Simulation summary

At the HSE06 with spin-orbit coupling level, ScGaO3 (Pnma, orthorhombic) shows a calculated band gap of 5.4 eV.
At the r2SCAN level, Zr3Si4SbSe (Amm2) shows a formation energy of -0.8 eV per atom.
At the r²SCAN+rVV10 level, Mg10(CN2)9Br2 (P-3m1, trigonal) shows a net magnetic moment of 0.0 μB per atom.
At the r²SCAN+rVV10 level, RbNbSe2 (P63/mmc, hexagonal) shows a shear modulus of 40 GPa and a Young's modulus of 99 GPa.
At the PBEsol level, AcSc7In8F48 (R-3) shows a formation energy of -3.2 eV per atom.
At the r2SCAN level, ZnF2 (Pnma, orthorhombic) shows a formation energy of -2.5 eV per atom. When ZnF2 (tetragonal, P42/mnm) is measured, the formation enthalpy is -764 kJ/mol.
According to r²SCAN+rVV10, a (0001) slab of TlPa3O8 (P-3m1, trigonal) has a surface energy of 0.3 J/m².
According to r2SCAN, La8Ni3CoO16 (C2/m, monoclinic) has a density of 6.98 g/cm³, an energy above competing phases of 6 meV/atom and a cohesive energy of 6.38 eV/atom.
At the PBEsol level, BaCu2O4 (Pnma) shows a density of 5.06 g/cm³ and an energy above competing phases of 32 meV/atom.
At the r2SCAN level, Li7Sr8Mg2MnGa8Al14N31 (P1) shows a density of 4.30 g/cm³, an energy above competing phases of 50 meV/atom and a cohesive energy of 4.64 eV/atom.
According to optB86b-vdW, CuIrTe2 (R3m) has a density of 9.23 g/cm³, an energy above competing phases of 155 meV/atom and a states at Fermi level of 0.43 per eV per atom.
According to r2SCAN, NiTi(PO4)2 (C2/m, monoclinic) has a net magnetic moment of 0.0 μB per atom.
According to r2SCAN, Y2Hf2Pb2C3 (P-3m1, trigonal) (ISPIN = 1) has a volume of 19 Å³ per atom.
At the r2SCAN level, Pt5SiSb (P4/mmm, tetragonal) shows a bulk modulus of 211 GPa.
At the r2SCAN level, Hf5Pb2H4 (I4/mmm) shows a calculated band gap of 0.0 eV.
According to r²SCAN+rVV10, ZnH(OH) (P3m1, trigonal) has a shear modulus of 12 GPa and a Young's modulus of 33 GPa.
At the r2SCAN level, a (111) slab of EuNi2As2 (P4/nmm, tetragonal) shows a surface energy of 1.0 J/m².
At the r²SCAN+rVV10 level, PrC16Br2 (Imma, orthorhombic) shows a volume of 15 Å³ per atom.
According to r²SCAN+rVV10, Cs2Cd3S4 (Pnma, orthorhombic) has a calculated least direct gap of 2.44 eV.
According to r²SCAN+rVV10, a (001) slab of Zr2NbTe2 (I4/mmm, tetragonal) has a surface energy of 0.2 J/m².
According to r2SCAN, a (010) slab of AgCd2GaSe2S2 (Cm, monoclinic) (remark: on (010), C next to Ga, H to S) has an energy of CH4's fragments side by side in r2SCAN of 0.36 eV.
According to a learned potential, on slabs that it relaxed and DFT didn't, CrB-type YSi (Cmcm) has a mean surface energy of the equilibrium shape, from slabs that a learned potential relaxed and DFT didn't of 1.40 J/m², a share of the equilibrium shape on its main form of face, from slabs that a learned potential relaxed and DFT didn't of 55 %, a flatness of the equilibrium shape, from slabs that a learned potential relaxed and DFT didn't of 1.06, an elongation of the equilibrium shape, from slabs that a learned potential relaxed and DFT didn't of 1.11 and a sphericity of the equilibrium shape, from slabs that a learned potential relaxed and DFT didn't of 0.92.
At the r²SCAN+rVV10 level, K2AgSbTe3 (P213) shows a volume of 37 Å³ per atom.
At the r²SCAN+rVV10 level, molybdenite (MoS2) (P63/mmc, hexagonal) shows a volume of 18 Å³ per atom. Experiment gives it a volume of 17.73 Å³/atom (diffraction).
At the r2SCAN level, the (001) surface of YRu2P2 (I4/mmm) shows a surface energy of 1.2 J/m².
At the r2SCAN level, GeTa2V7S18 (P-3m1, trigonal) shows a formation energy of -1.0 eV per atom.
According to HSE06, ZnHPTeO6 (P21, monoclinic) has a calculated band gap of 4.9 eV.
According to r2SCAN, PdAuRe2N4 (Pmm2) has a volume of 11 Å³ per atom.
According to HSE06, V2Mo2O11 (C2/m) has a calculated least direct gap of 2.28 eV.
At the r2SCAN level, the (11-20) surface of La5Al3Ti3O18 (P3) shows a surface energy of 1.4 J/m².
According to r2SCAN, Mn8CoNiPt6 (P42/mcm, tetragonal) has a volume of 14 Å³ per atom.
At the r2SCAN level, a (001) slab of Hf3GeO8 (I-42m, tetragonal) shows a surface energy of 1.4 J/m².